palladium ditelluride (PdTe2) (P-3m1) (-3% uniaxial strain parallel to [11-20]) was studied in PET-MAD-S 1.6 (machine-learned potential), where its strain energy per atom equals 4.972 meV/atom and its uniaxial stress σ (positive in tension) equals -1.959 GPa.

Rb2PtC2 (P-3m1) (on the lattice of Cs2PtC2) was studied in GGA-PBE (remark: without LO-TO splitting), where its highest phonon wavenumber at q = 0 (without LO–TO splitting) equals 1754 cm^-1. Experimentally, unstrained Rb2PtC2 (P-3m1) has a highest zone-centre phonon of 1833 cm⁻¹ (powder, Raman).

Within GGA-PBEsol, AlB2-type VB2 (P6/mmm) (at 10 GPa) is found to have a volume per atom of 7 Å3/atom. In the lab, VB2 (P6/mmm) at ambient pressure shows a volume of 7.93 Å³/atom (295 K, diffraction).

ordered Ge0.5Si0.5O2 (I-4) was studied in GGA-PBEsol, where its incompressibility equals 27 GPa.